Calculated properties

ordered CuScS1.5Se0.5 (C2) (uniaxial [100] strain of -3%, laterally clamped) was studied in DFT-PBEsol (remark: doubtful), where its σ_uniaxial (tensile > 0) equals -2.494 GPa.
ordered Ti1.5Hf1.5AlC2 (P-3m1) was studied in PET-OMat-S (machine-learned potential), where its volume per atom equals 14.1 Å^3/atom.
Experimentally, unstrained Te (P3221) has a highest zone-centre phonon of 141 cm⁻¹ (Raman at room temperature). trigonal tellurium (P3121) (ε_biax = -2.4% in the (0001) plane) was studied in PBE+D3(BJ) (remark: without LO-TO splitting), where its maximum zone-center phonon frequency (no LO-TO splitting) equals 125 cm⁻¹.
Measurements on CoZrF6 (Fm-3m) find a volume of 15.93 Å³/atom (diffraction). cubic cobalt hexafluorozirconate was studied in DFT-PBE, where its volume per atom equals 16.8 Å^3/atom.